Computed values

- F6 Hf1 Mn1 in Fm-3m, point defect Nb_{Hf}, 1 in 4: GGA-PBEsol energy of substitution 4.20 eV
- Ti2V2C3N in R-3m: PBEsol+DMFT largest paramagnetic-state d-shell local moment at long times 0.121 μB, highest instantaneous on-site magnetic moment of the d electrons 1.735 μB
- InGa2AlP4 in Pm, Zn substituting for In, 1 in 4: rev-vdW-DF2 (remark: doubtful: it includes the strain energy of another functional's geometry) energy of substitution 0.32 eV
- Ag1 C1 N1 O1 in P2₁/m, point defect Cd_{Ag}, 1 in 8: DFT-LDA calculated largest E_g near the Fermi energy 1.168 eV, calculated E_gap (HOMO-LUMO) 0.000 eV
- Co4 Fe1 in R-3m, (0001) facet, 4.0 Å film: optB88-vdW density of states N(E) averaged over approximately E_F ± 0.2 eV 1.397 states/eV per atom, spin polarization near the Fermi level -77.72 %, largest atomic spin magnetic moment 2.726 μB
- O4 Rh1 Sc1 Zn1 in Imma, point defect Va_{Zn} (q = 0), 28-atom cell, from the pure elements: SOGGA (remark: doubtful: it includes the strain energy of another functional's geometry) energy of formation 3.35 eV
- Ca1 Cu4 Ni2 in I4/mmm, (100) facet, 9.3 Å film: HSE12 calculated band gap 0.00 eV
- Na5GaGe2 in P21/m, neutral Na vacancy (13-fold site), 32-atom cell: GGA-PBEsol density of states N(E) averaged over approximately E_F ± 0.4 eV 0.305 states/eV per atom
- Li2Ba2PSb in P-6m2: HSE calculated direct gap E_g,dir 1.385 eV
- Nb1 S6 Sn2 in R-3, two-dimensional (2D) nanosheet, 2 layers: r²SCAN+D3(BJ) density of states N(E) averaged over approximately E_F ± 0.2 eV 0.222 states/eV per atom
- GdSeO3Cl in Pnma, (010) surface, 7.0 Å film: r²SCAN ionisation energy 7.45 eV
- As3 La2 Ni4 Sb1 in P-4m2: r²SCAN unit-cell edge length a 4.297 Å, unit cell dimension c 9.655 Å
- As1 Cu3 S4 in P-43m, point defect Pd_{Cu}, 8.33% Pd: HSE density of states N(E) averaged over approximately E_F ± 0.4 eV 0.112 states/eV per atom
- cubic strontium titanate, point defect Pt_{Ti}, 1 in 8: r²SCAN energy of substitution 8.67 eV
- rhombohedral chromium(III) chloride, two-dimensional (2D) nanosheet, 2 layers: HSE calculated band gap 3.93 eV; vs experimental value: CrCl3 (2D monolayer of edge-sharing CrCl6 octahedra, R-3): band gap = 2.68 eV (monolayer, film, 4.3 K, scanning tunnelling spectroscopy)
- Cu1 In1 Y4 in P2₁/m, (010) facet, 3.5 Å film: GGA-PBEsol vacuum work function 2.91 eV